DFT-PBE predicts that MoPdGe (P4/nmm) has a volume of 16.2 Å³ per atom. DFT-PBEsol predicts that diindium trioxide (In2O3) (P-3m1, trigonal) has a volume of 12.6 Å³ per atom. As measured, In2O3 (R-3c) has a volume of 12.61 Å³/atom (diffraction). MACE-MPA-0 (machine-learned potential) gives WMo6C7 (P-6m2, hexagonal) (-1.6% isotropic strain within the (11-20) plane) a volume of 10.1 Å³ per atom. rev-vdW-DF2 gives 1T-stannic sulfide a volume of 23.2 Å³ per atom. EAM (force field) predicts that MoCo2 (Fd-3m, cubic) has a volume of 13.0 Å³ per atom. GFN1-xTB (tight binding) gives In5P4As (R3m, rhombohedral) a volume of 26.9 Å³ per atom. PET-OMAD-S (machine-learned potential) predicts that LaScGe (I4/mmm, tetragonal) has a volume of 24.8 Å³ per atom. DFT-PBE predicts that Al3PSb2 (P3m1, trigonal) has a volume of 26.8 Å³ per atom. DFT (LDA) predicts that TiNbGa2 (Pmmm) (-2.25% biaxial strain in the (001) plane) has a volume of 14.8 Å³ per atom. MACE-MPA-0 (machine-learned potential) gives In2AlAs3 (Pm, monoclinic) (+2.4% strain applied along the [100] axis) a volume of 27.6 Å³ per atom. DFT-PBEsol predicts that cobalt monoselenide (CoSe) (P63/mmc, hexagonal) (+1.5% strain applied along the [0001] axis) has a volume of 14.1 Å³ per atom. In experiments on unstrained CoSe (P63/mmc), the volume is 15.12 Å³/atom (diffraction). PET-OMat-S (machine-learned potential) predicts that orthorhombic magnesium germanium nitride (+1.5% isotropic strain within the (001) plane) has a volume of 12.3 Å³ per atom. DFT (LDA) gives RhCo (P-6m2, hexagonal) (-2% isotropic strain within the (0001) plane) (remark: doubtful) a volume of 11.5 Å³ per atom. DFT-r2SCAN gives L12 Ni3Pd a volume of 11.7 Å³ per atom. EAM (force field) gives TaW7 (C2/m, monoclinic) (-2.25% isotropic strain within the (001) plane) a volume of 15.7 Å³ per atom. rev-vdW-DF2 gives GaB3N4 (C2/m, monoclinic) a volume of 10.0 Å³ per atom. EAM (force field) predicts that Fe2Pt2PdNi (Cm) has a volume of 12.8 Å³ per atom. EAM (force field) predicts that Co2PtNi2 (R-3m, rhombohedral) (+1.6% isotropic strain within the (0001) plane) has a volume of 12.1 Å³ per atom. PBE+U predicts that europium(II) metaborate (EuB2O4) (Pbcn, orthorhombic) has a volume of 12.8 Å³ per atom. As measured, it has a volume of 12.34 Å³/atom (diffraction). revTPSS gives SnGe (F-43m) a volume of 28.9 Å³ per atom. MACE-MPA-0 (machine-learned potential) predicts that arsenious oxide (As2O3) (P-3m1, trigonal) has a volume of 11.8 Å³ per atom. Experiment gives As2O3 (P21/c) a volume of 15.41 Å³/atom (diffraction). SevenNet-l3i5 (machine-learned potential) predicts that CoAgCuPd (P3m1, trigonal) has a volume of 15.6 Å³ per atom. PET-OMat-S (machine-learned potential) predicts that M'-type lutetium orthotantalate (remark: doubtful: this method may have relaxed the cell to another structure than the given one) has a volume of 12.6 Å³ per atom. In the lab, it shows a volume of 11.92 Å³/atom (diffraction). PET-OMat-S (machine-learned potential) predicts that aluminum(III) oxide (Al2O3) (R-3, rhombohedral) has a volume of 9.2 Å³ per atom. When Al2O3 (R-3c) is measured, the volume is 8.49 Å³/atom (298 K, diffraction). DFT (LDA) predicts that PbGe2Si5 (R3m, rhombohedral) has a volume of 21.9 Å³ per atom. DFT-r2SCAN predicts that NaSbTe2 (P4/mmm, tetragonal) has a volume of 30.1 Å³ per atom. PET-OMAD-S (machine-learned potential) predicts that In2GaAl4Sb7 (Imm2, orthorhombic) has a volume of 30.5 Å³ per atom. DFT-PBEsol gives calcium difluoride (CaF2) (P42/mnm, tetragonal) (pressurized to 2.5 GPa) a volume of 15.2 Å³ per atom. As measured, CaF2 (Fm-3m) at ambient pressure has a volume of 13.58 Å³/atom (diffraction). DFT-PBEsol gives Sc2TaVO8 (I-4) (-1.5% biaxial strain in the (001) plane) a volume of 10.3 Å³ per atom. DFT-PBEsol predicts that LaLuCO (R3m, rhombohedral) (+3% strain applied along the [0001] axis) has a volume of 16.3 Å³ per atom. PET-OMAD-S+D3(BJ) (machine-learned potential) predicts that CsPbBr2I (Amm2) (+3% uniaxial strain along [100]) has a volume of 42.5 Å³ per atom. PET-MAD-S 1.6 (machine-learned potential) gives γ-titanium monoaluminide (P4/mmm, tetragonal) a volume of 16.1 Å³ per atom.